Computed values

- manganese telluride (MnTe) (Cmc21, No. 36): AM05+U largest spin moment on one atom 4.452 μB [lab value: MnTe (hexagonal NiAs type, P63/mmc): ordered moment 4.8 μB (for Mn, neutron diffraction)]
- stannite-type CuMn2InSe4 (I-42m): TASK largest spin moment on one atom 4.431 μB
- AuCrO2 (R-3m, No. 166), with the lattice vectors of AuNiO2: PBEsol largest spin moment on one atom 2.474 μB
- SnGeMnTe4 (Cm, No. 8): HSE06 largest spin moment on one atom 4.324 μB
- NbVF6 (I4/mmm, No. 139), +1% [110] uniaxial strain, lateral dimensions fixed: HSE06 largest spin moment on one atom 2.408 μB, energy relative to the unstrained cell 1.113 meV/atom, uniaxial stress, positive in tension 2.106 GPa
- stannite-type Cu2CoGeSe4: r2SCAN largest spin moment on one atom 2.314 μB
- TiReSeTe3 (P3m1, No. 156): LDA (remark: doubtful) largest spin moment on one atom 0.000 μB
- HfVTi2S8 (P3m1, No. 156), with the lattice vectors of HfZrTi2S8: r2SCAN largest spin moment on one atom 1.309 μB
- Li2ReCl6 (R-3, No. 148): HISS largest spin moment on one atom 2.215 μB
- CuGeF6 (P-1, No. 2), biaxial ε∥ = -1.5%, (001) plane: HSE06 largest spin moment on one atom 0.869 μB
- NaFePb2O6 (R3, No. 146): r2SCAN+rVV10 largest spin moment on one atom 2.232 μB
- Cd2MnS3 (P63mc, No. 186): HLE17 (remark: not the ground state) largest spin moment on one atom 4.550 μB